Computed values

| Formula | Space group | Case | Functional | Remark | Result | expt. |
|---|---|---|---|---|---|---|
| LiC | Immm | +1% biaxial strain in the (001) plane | MACE-MPA-0 (machine-learned potential) | - | E_strained − E_unstrained 1.072 meV/atom; mean biaxial stress (tension positive) 1.442 GPa | - |
| Cd1 Pb1 Se2 | R3m | - | HSE06@PBE | - | calculated min. direct gap 2.193 eV | - |
| Ti3NbC4 | P-43m | - | DFT (LDA) | - | formation energy from the elements -0.11 eV per atom | - |
| hexagonal Ni2In | - | - | DFT-PBEsol | - | formation energy from the elements -0.05 eV per atom | - |
| Ga2 S2 Te1 | I41md | - | SevenNet-l3i5 (machine-learned potential) | - | mean atomic volume 27.2 Å³ per atom | - |
| GaAlN2 | P4/mmm | on the lattice of ScAlN2 | PBEsol0 | - | calculated band gap 2.28 eV | - |
| Al5 As3 P3 Sb1 | Cm | - | PET-MAD-S 1.6 (machine-learned potential) | without LO-TO splitting | highest Γ-point phonon frequency 460 cm^-1 | - |
| Mo1 Si6 W2 | C2/m | - | DFT (LDA) | doubtful: it includes the strain energy of another functional's geometry | formation energy from the elements -0.47 eV per atom | - |
| ordered TaW0.5Mo0.5Se4 | P3m1 | +3% biaxial strain in the (0001) plane | PBE+D3(BJ) | - | E_strained − E_unstrained 23.18 meV/atom; mean biaxial stress (tension positive) 5.862 GPa | - |
| molybdite (molybdenum(VI) oxide) | - | - | HSE06@PBE | - | calculated min. direct gap 4.266 eV | MoO3 (orthorhombic alpha-MoO3, Pnma): smallest direct gap 3.2 eV (nanostructure, diffuse reflectance spectroscopy) |
| Ag1 Ga1 S1 Se1 | - | nanosheet, on the lattice of InGaSSe | DFT (LDA) | - | density of states N(E) averaged over approximately EF ± 0.2 eV 0.616 states/eV per atom | - |
| C2 Na2 Pt1 | P-3m1 | - | TPSS | doubtful | hole effective mass (harmonic mean over directions) 0.527 m_e | - |